First-principles data

| Crystal | Symmetry | Case | lab value | Theory | Result |
|---|---|---|---|---|---|
| CaBrCl | Cmmm | - | - | DFT (PBE) | magnetic moment per atom 0.00 μ_B/atom |
| KBO<sub>2</sub> | I-42d | - | KBO2 (R-3c): formation enthalpy = -994.96 kJ/mol (298 K) | hybrid DFT (HSE06) | formation energy per atom -2.11 eV per atom |
| EuFe4P12 | Im-3 | - | - | DFT (r2SCAN) | mean atomic volume 13.9 Å³ per atom |
| Rb2Gd4Pd2O9 | C2/m | - | - | DFT (r2SCAN) | largest site-resolved magnetic moment 6.85 μ_B; saturation magnetisation μ_0M_s 0.00 T; energy of the lowest non-ferromagnetic order relative to the ferromagnetic state -3 meV per magnetic atom |
| Ag<sub>2</sub>YBiS<sub>4</sub> | R-3m | - | - | DFT (r2SCAN) | mean atomic volume 21.8 Å³ per atom |
| CoIBr | Cc | - | - | r2SCAN+U+rVV10 | formation energy per atom -0.44 eV per atom |
| P<sub>2</sub>Br<sub>2</sub>Cl<sub>5</sub> | R3 | - | - | r2SCAN+D4 | magnetic moment per atom 0.00 μ_B/atom |
| Sb2Se2S | R-3m | - | Sb2Se2S (alloy, Pnma): band gap = 1.25 eV (nanostructure, optical absorption) | hybrid DFT (HSE06) | theoretical band gap 0.31 eV |
| K<sub>2</sub>Mo<sub>5</sub>O<sub>15</sub> | C2/m | - | - | r2SCAN+rVV10 | bulk modulus K 63 GPa |
| Cs<sub>3</sub>Cu<sub>2</sub>(ClO<sub>4</sub>)Cl<sub>6</sub> | Cm | - | - | DFT (r2SCAN) | ρ 3.31 g/cc; decomposition energy ΔE<sub>d</sub> (compound minus competing phases) 54 meV per atom; cohesion energy 3.02 eV per atom |
| ScNi<sub>5</sub> | P6/mmm | - | - | DFT (r2SCAN) | formation energy per atom -0.26 eV per atom |
| Ta<sub>3</sub>O<sub>4</sub> | P-31m | - | - | DFT (r2SCAN) | magnetic moment per atom 0.00 μ_B/atom |
| Li5PO | P21/m | - | - | r2SCAN+rVV10 | magnetic moment per atom 0.00 μ_B/atom |
| Sr<sub>2</sub>NBr | R-3m | - | - | r2SCAN+rVV10 | magnetic moment per atom 0.00 μ_B/atom |
| Bi<sub>2</sub>CoFeO<sub>6</sub> | P4mm | element: Li | - | r2SCAN+U | theoretical bandgap of the Li-filled structure 1.87 eV |
| VNiP | P-62m | spin-paired calculation | - | DFT (r2SCAN) | ρ 6.79 g/cc; cohesion energy 5.03 eV per atom; Fermi-level density of states 0.717 per eV per atom |
| Sc<sub>4</sub>Ru<sub>7</sub>SiAs<sub>5</sub> | I4mm | - | - | DFT (r2SCAN) | ρ 8.11 g/cc; decomposition energy ΔE<sub>d</sub> (compound minus competing phases) 27 meV per atom; cohesion energy 5.53 eV per atom; Fermi-level density of states 0.32 per eV per atom |
| NaCaYF6 | P-6 | - | - | DFT (r2SCAN) | mean atomic volume 12.1 Å³ per atom |
| Li<sub>2</sub>LuScO<sub>4</sub> | P2<sub>1</sub>/m | - | - | DFT (r2SCAN) | ρ 5.66 g/cc; decomposition energy ΔE<sub>d</sub> (compound minus competing phases) 27 meV per atom; cohesion energy 6.05 eV per atom |
| TiHg | P4/mmm | - | - | DFT (PBE) | largest site-resolved magnetic moment 0.79 μ_B; saturation magnetisation μ_0M_s 0.00 T; absolute DOS spin polarization at E<sub>F</sub> 0.0 %; energy of the lowest non-ferromagnetic order relative to the ferromagnetic state -3 meV per magnetic atom |
| NaTl<sub>2</sub> | I4/mmm | - | - | derived from the RPA on formation and cohesion (on PBEsol's orbitals) | energy of formation of the compound per atom of thallium at the RPA level -0.14 eV |
| ThFe2B2 | Fddd | - | - | DFT (r2SCAN) | magnetic moment per atom 0.00 μ_B/atom |
| Ba<sub>3</sub>Hf<sub>2</sub>O<sub>7</sub> | I4/mmm | - | - | an optimally tuned hybrid (PBE-based) | tuned SR EXX fraction 24.8 %; spread Ω of the Wannier function used in the optimal tuning 1.73 Å² |
| Th<sub>3</sub>Mn<sub>2</sub>Fe<sub>5</sub>Co<sub>2</sub> | C2/m | - | - | DFT (r2SCAN) | magnetic moment per atom 0.00 μ_B/atom |
| LaPt<sub>2</sub>As<sub>2</sub> | P4/nmm | - | - | DFT (r2SCAN) | mean atomic volume 19.8 Å³ per atom |
| CoZn3 | Pm-3m | double counting: fixed, kelvin: 600 | - | PBEsol+DMFT at 600 K with a fixed double counting | share of the density of states projected onto magnetic ions at the poorer gap edge in dynamical mean-field theory (0 if there is no gap or a wide band sets it) 0.0 % |
| UWB4 | Cmmm | - | - | DFT (PBE) | magnetic moment per atom 0.16 μ_B/atom |
| Na<sub>3</sub>Ni<sub>3</sub>MnO<sub>8</sub> | C2/m | - | - | r2SCAN+U | ρ 4.54 g/cc; decomposition energy ΔE<sub>d</sub> (compound minus competing phases) 11 meV per atom |
| ScCrF<sub>6</sub> | Imma | - | - | PET-OMat, harmonic (on a structure that the potential relaxed and DFT didn't) | MLIP-predicted lowest ω<sub>opt</sub>(Γ) (< 0 if imaginary) 85 cm-1; highest zone-centre mode wavenumber from an ML force field neglecting LO/TO splitting 586 cm-1; lowest phonon frequency at cell-doubling wavevectors from a machine-learning potential (negative if imaginary) 36 cm-1; imaginary soft-mode frequency from an ML potential (most negative value, 0 if none) 0 cm-1; upper limit of the phonon spectrum predicted by an ML potential 647 cm-1; first moment of the normalised phonon DOS from a machine-learned potential 294 cm-1 |
| EuGaAlS<sub>4</sub> | Ama2 | - | - | PBEsol with Hubbard-I f levels | theoretical Hubbard-I band gap, where it vanishes or is determined by a 4f level 2.7 eV |
| EuRuSi | P4/nmm | - | - | DFT (r2SCAN) | largest site-resolved magnetic moment 6.82 μ_B; saturation magnetisation μ_0M_s 1.33 T; absolute DOS spin polarization at E<sub>F</sub> 60 %; energy of the lowest non-ferromagnetic order relative to the ferromagnetic state 42 meV per magnetic atom |
| Cs<sub>2</sub>K<sub>4</sub>TlP<sub>3</sub> | P1 | - | - | r2SCAN with spin-orbit coupling | valley splitting at the valence band maximum (r2SCAN) 10 meV |